DFT results

* HfZr2TaS8, sheet: DFT (r2SCAN) (remark: doubtful) DOS within ~0.4 eV of E_F 0.306 states/eV per atom
* NiNa2Cl4 (Pbam, orthorhombic): DFT-PBE formation enthalpy -1.29 eV per atom
* Zn2SSe (R3m, rhombohedral), (11-20)-oriented surface, 4.0-Å-thick slab: HSE06@PBE VBM depth below vacuum 6.76 eV
* Ni3GeSi2 (Pmmn, orthorhombic), (001)-oriented surface, 4.8-Å-thick slab: DFT-PBE work function Φ 4.37 eV
* zinc blende SnC, (110)-oriented surface, 8.9 Å slab, dangling bonds saturated with H: HSE06@PBE calculated VBM–CBM gap 2.52 eV
* ZnSiN2 (R3m, rhombohedral), (11-20)-oriented surface, 6.1-Å-thick slab: SevenNet-l3i5+D3(BJ) (machine-learned potential) surface energy per unit area 1.56 J/m2
* rhombohedral BiI3 (R-3, rhombohedral), two-dimensional crystal, number of layers: 1: HSE06@PBE calculated VBM–CBM gap 3.29 eV [expt.: BiI3 (6-layer polytype, R-3): band gap = 2.8 eV (film, 1 layer, scanning tunnelling spectroscopy)]
* Ti5Ge3 (P63/mcm, hexagonal): DFT-PBE DOS within ~0.4 eV of E_F 0.733 states/eV per atom